Calculated properties

compound, symmetry, system, method, remark, result, expt.
MgCNi3, Pm-3m, -3% biaxial strain in the (001) plane, LDA, -, "density of states within about 0.2 eV of the Fermi level 0.802 states/eV per atom; energy relative to the unstrained cell 27.23 meV/atom; mean in-plane stress, positive in tension -14.71 GPa", -
Al₃N₂P, P3m1, -, PBEsol, -, density of states within about 0.2 eV of the Fermi level 0.130 states/eV per atom; shear modulus (Hill average) 59.38 GPa; Young's modulus (Hill average) 154.6 GPa; elastic constant C11 205.5 GPa; elastic constant C12 61.34 GPa; elastic constant C13 88.71 GPa, -
ZrWN, P3m1, -, LDA, -, density of states within about 0.2 eV of the Fermi level 0.303 states/eV per atom; mean Fermi velocity 6.401 10⁵ m/s, -
WMoAgAl5, P4/mmm, on the lattice of WMoCuAl5, r2SCAN, -, density of states within about 0.2 eV of the Fermi level 0.122 states/eV per atom, -
HfNi₂Si₂, I4/mmm, -, PBEsol, -, density of states within about 0.2 eV of the Fermi level 0.521 states/eV per atom; shear modulus (Hill average) 82.92 GPa; Young's modulus (Hill average) 217.3 GPa; elastic constant C11 269.6 GPa; elastic constant C12 129.5 GPa; elastic constant C13 158.3 GPa, -
CsCl-type LuZn, -, -, PBEsol, -, density of states within about 0.2 eV of the Fermi level 0.855 states/eV per atom; mean Fermi velocity 4.046 10⁵ m/s; shear modulus (Hill average) 41.88 GPa; Young's modulus (Hill average) 106.0 GPa; elastic constant C11 108.7 GPa; elastic constant C12 58.43 GPa, -
cubic LaH₂, -, -, LDA, -, "density of states within about 0.2 eV of the Fermi level 0.315 states/eV per atom; mean Fermi velocity 5.109 10⁵ m/s; Drude plasma energy (mean over directions) 3.989 eV; resistivity times mean free path, ρλ (mean over directions) 16.53 10⁻¹⁶ Ω m²", "LaH2 (Fm-3m): plasma energy 3.88 eV (film, ellipsometry)"
AuIn2, Fm-3m, -1% uniaxial strain along [001], PBE+D3(BJ), -, "density of states within about 0.2 eV of the Fermi level 0.347 states/eV per atom; mean Fermi velocity 11.42 10⁵ m/s; energy relative to the unstrained cell 0.219 meV/atom; uniaxial stress, positive in tension -0.419 GPa", -
Au₅Pd, R32, -, optB86b-vdW, -, density of states within about 0.2 eV of the Fermi level 0.316 states/eV per atom, -
NiAs-type NiSb, -, -1.5% axial strain in the [0001] direction, WC, -, density of states within about 0.2 eV of the Fermi level 0.529 states/eV per atom; mean Fermi velocity 5.972 10⁵ m/s, -
ZrTi₂C₃, P3̄m1, -, PBEsol, -, "density of states within about 0.2 eV of the Fermi level 0.152 states/eV per atom; Drude plasma energy (mean over directions) 3.482 eV; Drude plasma energy (in the basal plane) 3.386 eV; Drude plasma energy (along c) 3.667 eV; resistivity times mean free path, ρλ (mean over directions) 25.21 10⁻¹⁶ Ω m²; resistivity times mean free path, ρλ (in the basal plane) 27.07 10⁻¹⁶ Ω m²", -
ZrPt₃, P6₃/mmc, -, r2SCAN, doubtful, density of states within about 0.2 eV of the Fermi level 0.203 states/eV per atom, -
CaZn2Sb2, P-3m1, "-1.5% biaxial strain in the (0001) plane, other dimensions held", LDA, -, "density of states within about 0.2 eV of the Fermi level 0.025 states/eV per atom; energy relative to the unstrained cell 4.621 meV/atom; mean in-plane stress, positive in tension -2.176 GPa", -
VNb₂N₃, P6̄m2, fixed TaNb₂N₃ cell, LDA, doubtful, density of states within about 0.2 eV of the Fermi level 0.143 states/eV per atom, -
WMo₃, P4/mmm, -, r2SCAN, -, "density of states within about 0.2 eV of the Fermi level 0.480 states/eV per atom; mean Fermi velocity 4.877 10⁵ m/s; Drude plasma energy (mean over directions) 7.580 eV; Drude plasma energy (in the basal plane) 7.657 eV; Drude plasma energy (along c) 7.423 eV; resistivity times mean free path, ρλ (mean over directions) 7.390 10⁻¹⁶ Ω m²", -
bcc Nb, -, -, PBEsol, -, "density of states within about 0.2 eV of the Fermi level 1.495 states/eV per atom; mean Fermi velocity 5.695 10⁵ m/s; Drude plasma energy (mean over directions) 9.383 eV; resistivity times mean free path, ρλ (mean over directions) 3.853 10⁻¹⁶ Ω m²", "plasma energy 7.21 eV (from infrared Drude fit, optical), product of resistivity and mean free path 3.7 10⁻¹⁶ Ω m² (the empirical constant of Goodman and Kuhn)"